Computed values

We ran HSE06@PBE on ordered AlP0.5Sb0.5 (space group P-4m2) (shear strain of +3.6% between the [110] and [001] directions) and found that its theoretical minimum vertical band gap is 1.165 eV.
When CuAu-ordered CuInS2 (space group P-4m2) (+2% uniaxial strain along [100], other dimensions held) is calculated with HSE03, the theoretical minimum vertical band gap is 0.850 eV. As measured, unstrained CuInS2 (chalcopyrite, I-42d) has a band gap of 1.55 eV (direct).
We ran HSE06@PBE on Ga8Te2Se5S (space group P3m1) (-0.5% uniaxial strain along [11-20]) and found that its theoretical minimum vertical band gap is 0.988 eV.
When BiSb3S2Te4 (space group Cm) (uniaxially strained by +1.6% along [100]) is calculated with PBE+D3(BJ), the theoretical minimum vertical band gap is 0.158 eV.
When Mg2OsH6 (space group Fm-3m) is calculated with DFT-PBE, the theoretical minimum vertical band gap is 3.356 eV.
When BaSnHf2O6 (space group Pmm2) (+1.6% (001) biaxial strain) is calculated with RPBE, the theoretical minimum vertical band gap is 3.130 eV.
When ordered PbZr0.5Ti0.5O3 (space group Amm2) is calculated with DFT-HSE06, the theoretical minimum vertical band gap is 3.314 eV.
When AlBN2 (space group P-6m2) is calculated with DFT (LDA), the theoretical minimum vertical band gap is 2.920 eV.
When hafnium silicate (HfSiO4) (space group P-4m2) is calculated with B3LYP, the theoretical minimum vertical band gap is 4.209 eV.
We ran DFT-HSE06 on ordered Sc0.6In0.4N (space group R-3m) (-1.5% (0001) biaxial strain) and found that its theoretical minimum vertical band gap is 2.984 eV.
We ran DFT-PBE on TiWO5 (space group I4mm) (P = 3 GPa) and found that its theoretical minimum vertical band gap is 0.782 eV.
When PbB2GeO6 (space group R-3) is calculated with DFT-PBEsol, the theoretical minimum vertical band gap is 4.218 eV.
When Zn2SeTe (space group P3m1) (-0.75% biaxial strain in the (11-20) plane) is calculated with DFT (LDA), the theoretical minimum vertical band gap is 0.421 eV. As measured, unstrained ZnSe0.5Te0.5 (alloy, F-43m) has a band gap of 2.12 eV.
When Ba3W2O9 (space group R-3c) is calculated with HSE06@PBE, the theoretical minimum vertical band gap is 5.309 eV.
When Pb2HfSnO6 (space group P4/mmm) is calculated with revPBE, the theoretical minimum vertical band gap is 2.606 eV.
When lithium metatitanate (Li2TiO3) (space group C2/c) (cell parameters taken from Li2ZrO3) is calculated with DFT-HSE06, the theoretical minimum vertical band gap is 3.739 eV.
When TiSi3O8 (space group Cmmm) (-0.8% (100) biaxial strain) is calculated with r2SCANh, the theoretical minimum vertical band gap is 3.284 eV.
When CdHgBr4 (space group P-4m2) (+1.5% biaxial strain in the (001) plane) is calculated with r2SCAN+D3(BJ), the theoretical minimum vertical band gap is 2.123 eV.
When Al2SeS (space group Pmn21) (+1.6% uniaxial strain along [100], other dimensions held) is calculated with DFT (LDA) (remark: doubtful: it relaxed to a cell whose proportions differ from the given one's by over 8%), the theoretical minimum vertical band gap is 1.808 eV.
We ran HSE03 on K6Si2O7 (space group P21/c) and found that its theoretical minimum vertical band gap is 4.988 eV.
When ordered Hf0.5Zr0.25Ti0.25O2 (space group Cmmm) (+2.4% (010) biaxial strain) is calculated with DFT (LDA), the theoretical minimum vertical band gap is 2.460 eV.
We ran DFT-HSE06 on barium titanate (BaTiO3) (space group Pm-3m) (cell parameters taken from PbTiO3) and found that its theoretical minimum vertical band gap is 3.318 eV. As measured, unstrained BaTiO3 (Pm-3m) has a band gap of 3.41 eV (thermal gap from high-temperature equilibrium conductivity (above 600 C), conductivity minimum vs PO2).
When MgSnO2 (space group Pm) (P = 5 GPa) is calculated with optB88-vdW, the theoretical minimum vertical band gap is 1.391 eV.
We ran HSE06@PBE on cadmium metastannate (CdSnO3) (space group Cm) and found that its theoretical minimum vertical band gap is 1.445 eV. Measurements on CdSnO3 (Pnma) find a band gap of 3.0 eV (powder).